Lattice constant a: theory against experiment

KNi2Se2 (I4/mmm). Calculations give 3.876 Å with PBEsol and 3.913 Å with r2SCAN. Measurements give 3.91 Å (tetragonal ThCr2Si2-type, powder, diffraction) and 3.909 Å (300 K, diffraction).

NpCo2 (Fd-3m). Calculations give 6.786 Å with PBEsol. Experiment gives 7.043 Å (Laves phase, polycrystal).

LuNi2Al3 (P6/mmm). Calculations give 8.921 Å with PBE. In the lab it is 9 Å (HoNi2.6Ga2.4 type).

Cs2NaInF6 (Fm-3m). Calculations give 8.977 Å with HSE06, 8.871 Å with PBEsol and 9.067 Å with PBE. Measurements give 8.905 Å (K2NaCrF6 type, Guinier powder X-ray diffraction).

β-Pu2O3. Calculations give 3.723 Å with PBEsol. Experiment gives 3.841 Å (β, hexagonal).

mixed-valence perovskite CsAuI3. Calculations give 8.465 Å with PBE and 8.362 Å with r2SCAN. Measurements give 8.284 Å (297 K, diffraction) and 8.285 Å (tetragonal distorted perovskite, single crystal, 298 K, single-crystal X-ray diffraction).

K (Im-3m). Calculations give 5.324 Å with HSE06, 5.329 Å with PBE0 and 5.346 Å with r2SCAN. Measurements give 5.334 Å (bcc) and 5.25 Å (bcc).

GdCo4B4 (P42/nmc). Calculations give 5.022 Å with PBE+U and 5.017 Å with PBE. In the lab it is 5.043 Å (298 K).